First-principles data

[PBEsol] beta1-NiZn: mean atomic volume = 11.5 Å^3/atom; vs measured: volume = 12.19 Å³/atom (diffraction)
[PBE] B1 BaO: Poisson's ratio (Hill) = 0.282, speed of sound (longitudinal, polycrystalline) = 4.454 km/s, polycrystalline transverse sound velocity = 2.453 km/s, elastic Debye temperature θD = 292.2 K; vs measured: Poisson's ratio = 0.282 (rock salt, 280 K, adiabatic, Hill average of single-crystal constants, ultrasonic pulse), longitudinal speed of sound = 4.523 km/s (rock salt, 298 K, adiabatic, Hill average of single-crystal constants, ultrasonic pulse), transverse speed of sound = 2.473 km/s (rock salt, 280 K, adiabatic, Hill average of single-crystal constants, ultrasonic pulse), Debye temperature = 291 K (NaCl structure, from elastic constants, from measured elastic constants)
[PBEsol] AlBP2 (P3m1, #156): E_f = -0.20 eV per atom
[LDA] LiF (Fm-3m), at 3 GPa: calculated band gap = 9.37 eV; vs measured: LiF (Fm-3m) at ambient pressure: band gap = 13.6 eV (direct)
[r²SCAN] Hf2CuAl (I4/mmm, #139), on the lattice of Ti2CuAl: bulk resistivity × MFP, basal plane = 6.018 10⁻¹⁶ Ω m², ρλ product along [001] = 12.05 10⁻¹⁶ Ω m²
[revPBE] Pb2SSe (P3m1, #156): bulk modulus B0 = 29 GPa
[PBEsol] zincblende GaSb (F-43m, #216): shear modulus (VRH average) = 30.79 GPa, Young's modulus E in the Hill approximation = 77.08 GPa, C11 = 80.91 GPa, C12 = 37.14 GPa, C44 = 38.70 GPa, Poisson's ratio (Hill) = 0.252; vs measured: shear modulus = 34.2 GPa (isotropic average of measured elastic constants), Young's modulus = 85 GPa (polycrystal, 298 K), C11 = 88.5 GPa (ZnS type, single crystal, adiabatic), C12 = 40.33 GPa (298 K, ultrasonic wave velocities), C44 = 43.2 GPa (300 K), Poisson's ratio = 0.31 (zincblende)
[PBEsol] BaAl4 (Fmmm) (remark: doubtful: the k-mesh, or the interpolation on it, may be too coarse): unit cell dimension a = 6.361 angstrom, lattice constant b = 6.400 angstrom
[PBEsol] rock-salt NaBr (Fm-3m): C44 = 9.24 GPa, Poisson's ratio (Hill) = 0.263, speed of sound (longitudinal, polycrystalline) = 3.392 km/s, polycrystalline transverse sound velocity = 1.923 km/s, elastic Debye temperature θD = 214.7 K; vs measured: C44 = 9.9 GPa (NaCl structure, single crystal, 298 K, adiabatic, ultrasonic), Poisson's ratio = 0.26 (cubic, 293 K, polycrystal average from single-crystal data), longitudinal speed of sound = 3.355 km/s (rock salt, 295 K, Hill average of single-crystal elastic constants, ultrasonic pulse), transverse speed of sound = 1.928 km/s (rock salt, 298 K, Hill average of single-crystal elastic constants, ultrasonic pulse), Debye temperature = 225 K (cubic, single crystal)
[PET-MAD-S 1.6+D3(BJ) (machine-learned potential)] cubic CdSe (F-43m, #216), +1.6% biaxial strain in the (111) plane: direction-averaged lattice contribution to the thermal conductivity at room temperature = 9.661 W/(m K), in-plane (⊥ c) lattice thermal conductivity at room temperature = 9.836 W/(m K), phonon thermal conductivity along the c-axis at room temperature = 9.311 W/(m K), direction-averaged lattice contribution to the thermal conductivity at room temperature with every element isotopically pure = 9.967 W/(m K); vs measured: unstrained CdSe (P63mc): thermal conductivity = 9 W/(m K) (295 K); unstrained CdSe (hexagonal, point group 6mm, P63mc): thermal conductivity = 6.2 W/(m K) (single crystal, in the basal plane, 293 K), thermal conductivity = 6.9 W/(m K) (single crystal, along c, 293 K)
[PET-OMat-S (machine-learned potential)] Ta3Ru2Al (P4/mmm): bulk modulus B0 = 189 GPa
[PET-OMAD-S (machine-learned potential)] TaNbC (P3m1, #156): shear modulus (VRH average) = 89.11 GPa, Young's modulus E in the Hill approximation = 234.2 GPa, C11 = 384.8 GPa, C12 = 109.5 GPa, C13 = 132.0 GPa, C33 = 372.8 GPa